Computed values

| compound | space group | system | theory | remark | result | measured |
|---|---|---|---|---|---|---|
| TaSbO₅ | Pm | at 12 GPa | DFT-PBE | - | computed band-gap energy 2.8 eV | - |
| Ge2TeSe | - | sheet | DFT (LDA) | - | computed lowest direct bandgap 0.887 eV | - |
| HfTa | Cmmm | on the lattice of HfZr | LDA (VWN) | - | mean density of states in a window of roughly ±0.2 eV centred on E_F 1.823 states/eV per atom | - |
| ordered In₀.₅Al₀.₅P₀.₇₅As₀.₂₅ | R3m | biaxial ε_∥ = -2.4%, (0001) plane | GFN1-xTB (tight binding) | - | cell volume per atom 23 Å³/atom | - |
| ordered Cd₀.₂₅Zn₀.₇₅Se₀.₇₅Te₀.₂₅ | Cm | -1.2% uniaxial deformation along [010] | DFT-PBEsol | - | strain energy per atom 0.787 meV atom⁻¹; uniaxial stress σ (positive in tension) -0.761 GPa | - |
| Al₅BN₃P₃ | Cm | at 3 GPa | DFT-PBEsol | - | mean density of states in a window of roughly ±0.4 eV centred on E_F 0.077 states/eV per atom | - |
| α-Si3N4 | P31c | -2.4% uniaxial strain along [0001] | DFT (LDA) | - | electron effective mass m* 0.68 m_0 | Si3N4 (amorphous): electron mass = 0.5 m_e (film, approximate value) |
| LiCuHBr | P3m1 | - | DFT-PBEsol | - | E_form -0.4 eV per atom | - |
| RuMnCoSi | F4̄3m | - | WC | - | net magnetic moment μ 1.0 μB/atom | RuMnCoSi (alloy, Fm-3m): saturation moment per atom = 0.98 μB (3 K, vibrating sample magnetometry) |
| CaPb₂AsBi | P3m1 | - | PET-OMAD-S (machine-learned potential) | - | cell volume per atom 31 Å³/atom | - |
| CsCl-type NiAl | - | - | DFT-PBE | - | cell volume per atom 12 Å³/atom | volume = 11.96 Å³/atom (diffraction) |
| WHfS4 | P21/m | at 6 GPa | PBE+D3(BJ) | - | a 5.837 Å; lattice parameter b 3.339 Å; c-axis lattice parameter 11.16 Å; crystal density 7.584 g/cm3; mean nearest-neighbor separation 2.437 Å; average Hf-site bond length (8 nearest neighbors) 2.692 Å | - |
| ordered TlGaSe₀.₅Te₁.₅ | Pma2 | - | WC | doubtful: it includes the strain energy of another functional's geometry | E_form -0.4 eV per atom | - |
| Ge3Si | R3m | -3% biaxial strain in the (10-10) plane | DFT-PBE | - | cell volume per atom 22 Å³/atom | - |
| ordered Ba₀.₅Sr₀.₅HfO₃ | P4/mmm | biaxial ε_∥ = -3%, (001) plane | DFT-PBEsol | - | strain energy per atom 36.40 meV atom⁻¹; average of the two in-plane principal stresses (tension taken as positive) -14.57 GPa | - |
| ordered Hg₀.₅Cd₀.₅S₀.₇₅Se₀.₂₅ | P3m1 | (112̄0) in-plane biaxial strain of -1.5%, no out-of-plane cell relaxation | DFT-r2SCAN | - | mean nearest-neighbor separation 2.548 Å; shortest S–neighbor distance in the first coordination shell 2.534 Å; longest S–neighbour distance in the first coordination sphere 2.558 Å | - |